| compound | space group | case | functional | remark | result | experimental value |
|---|---|---|---|---|---|---|
| Sr2AgAuO4 | No. 12 | - | DFT (PBEsol) | - | transverse acoustic velocity vT in polycrystalline form 2.188 km/s; θD^el 294.0 K | - |
| A-type Y2O3 | P-3m1 | - | DFT-LDA | - | cell volume per atom 13 Å3/atom | Y2O3 (Ia-3): volume 14.91 Å³/atom (diffraction) |
| ZrS2 | No. 166 | - | MACE-MPA-0+D3(BJ) (machine-learned potential) | - | cell volume per atom 22 Å3/atom | - |
| cubic Na3Sb | Fm-3m | +2.25% biaxial strain in the (001) plane, other dimensions held | DFT (r2SCAN) | - | average distance from each atom to its closest neighbor 3.271 angstrom; shortest Sb–X distance (X in the first shell) 3.271 angstrom; longest Sb–X distance (X = first-shell neighbor) 3.271 angstrom | - |
| WNb4 | C2/m | - | HSE03 | - | theoretical bandgap 0.0 eV | - |
| ordered In0.5Ga0.5S | No. 160 | uniaxially strained by -1% along [0001] | rVV10 | - | strain energy 0.292 meV per atom; tension-positive uniaxial stress -0.386 GPa | - |
| CoPt2NiSi2 | No. 160 | +1.5% isotropic strain within the (0001) plane | SCAN+rVV10 | - | cell volume per atom 13 Å3/atom | - |
| Pt3Ni3Ge2Si | P-62m | - | hybrid DFT (HSE06) | - | theoretical bandgap 0.0 eV | - |
| LiNiP | P4/nmm | - | DFT (r2SCAN) | - | electrical resistivity at 300 K 36 micro-ohm cm | - |
| TiPtSe3Te | No. 156 | - | r²SCAN+D3(BJ) | - | lowest zone-center optical phonon frequency (negative if imaginary) 29.66 cm-1 | - |
| LiTiPtTl | No. 216 | - | mBJ | - | effective mass of electrons 2.68 mₑ | - |
| ordered Hg0.4Zn0.6S | No. 160 | - | TM | - | theoretical minimum direct band gap 0.483 eV | - |
| ordered Sr0.5Ca0.5Cd | No. 38 | cell parameters taken from SrCaAg2 | DFT-LDA | - | density of states N(E) averaged over approximately EF ± 0.2 eV 0.882 states/eV per atom; average vF 3.745 10⁵ m/s | - |
| ScIr2In | No. 225 | cell parameters taken from ScNi2In | DFT (r2SCAN) | - | average distance from each atom to its closest neighbor 2.694 angstrom; average Ir-site bond length (8 nearest neighbors) 2.694 angstrom | - |
| Zr4CN | No. 119 | - | DFT (r2SCAN) | - | electrical resistivity at 300 K 30 micro-ohm cm | - |
| ordered AcLuTe1.5S1.5 | No. 8 | - | DFT (r2SCAN) | - | effective mass of electrons 0.45 mₑ | - |
| arsenopyrite-type RuSbS | - | - | DFT (r2SCAN) | - | average Ru-site bond length (3 nearest neighbors) 2.357 angstrom | - |
| Tl2PdCl3Br | No. 38 | uniaxially strained by -1.6% along [001] | DSH+SOC | - | theoretical bandgap 3.3 eV | - |
| Pb2SnZnSe4 | Pm | - | MACE-MPA-0 (machine-learned potential) | - | formation energy per atom -0.5 eV atom⁻¹ | - |
| SrPdBr6 | No. 148 | - | DFT (r2SCAN) | doubtful | total (electronic + ionic) dielectric constant 9 | - |
| Sr3TiSn2O9 | No. 164 | - | RS-DDH | - | theoretical bandgap 5.3 eV | - |
| KBaAs | No. 216 | - | AFQMC | - | compression modulus 24 GPa | - |
| MoTe2 | P-6m2 | - | rVV10 | without LO-TO splitting | maximum zone-center phonon frequency (no LO-TO splitting) 273 cm-1 | MoTe2 (P63/mmc): highest zone-centre phonon 290 cm⁻¹ (micro-Raman) |
| Al2S3 | No. 44 | - | DFT-LDA | - | cell volume per atom 21 Å3/atom | - |
| Os2B3 | No. 194 | - | hybrid DFT (HSE06) | doubtful: it includes the strain energy of another functional's geometry | formation energy per atom -0.3 eV atom⁻¹ | - |
| CaLaCd2Si2 | No. 44 | - | DFT (r2SCAN) | doubtful: the cell and its end members may not have kept one structure | energy relative to the composition-weighted average of LaCdSi and CaCdSi in their P63/mmc forms 23.54 meV per atom | - |
| ordered BaFeRhAs1.5P0.5 | No. 5 | - | MACE-MPA-0 (machine-learned potential) | - | formation energy per atom -0.7 eV atom⁻¹ | - |
| ZnYGaSn | No. 47 | - | hybrid DFT (HSE06) | - | density of states N(E) averaged over approximately EF ± 0.2 eV 0.406 states/eV per atom | - |
| NaCdPO4 | No. 82 | - | mBJ | doubtful | hole conductivity effective mass (directional harmonic mean) 6.512 mₑ | - |
| VMo | No. 123 | (3+3) SL | HISS | - | cell volume per atom 14 Å3/atom | - |
| CaMnF6 | No. 148 | uniaxially strained by -1.5% along [0001] | HISS | - | cell volume per atom 16 Å3/atom | - |
| Hf2Zr2CN3 | No. 164 | - | SevenNet-0 (machine-learned potential) | without LO-TO splitting | maximum zone-center phonon frequency (no LO-TO splitting) 601 cm-1 | - |